compound	space group	system	functional	calculated electronic band gap [eV]	experiment
α-quartz silicon(IV) oxide	-	-	r2SCAN	6.61	band gap = 9.0 eV (quartz, approximate)
Ge2HfO8Sn	I-4m2	-	optB88-vdW	2.06	-
Ba4Nb2O9	P63/m	+2.4% biaxial strain in the (0001) plane	GLLB-SC	6.34	-
ordered MoSe1.5Te0.5	P3m1	+2.4% biaxial strain in the (0001) plane	HSE06@PBE	0.62	MoSe1.5Te0.5 (alloy, P63/mmc): optical gap = 1.42 eV (1 layer, photoluminescence peak)
potassium chloropalladite	P4/mmm	-	HSE06@PBE	3.12	optical gap = 1.83 eV (single crystal, 8 K, optical absorption)
K4SbTaO6	P3	-1.5% uniaxial strain along [0001]	HSE06@PBE	4.28	-
HfSnO4	Pm	-	PBE	2.15	-
FeSSe	Pmn21	+2.4% biaxial strain in the (100) plane	HSE06	1.52	-
lanthanum copper oxyselenide	P4/nmm	-	HSE06	2.73	band gap = 2.82 eV (tetragonal, direct)
Cu2FP	P-4m2	-	revPBE	0.00	-
InGa3Al2P6	Pm	-	GW (G₀W₀@PBE)	2.17	-
P2PbSi	R3m	at 4 GPa	PBE0	0.63	-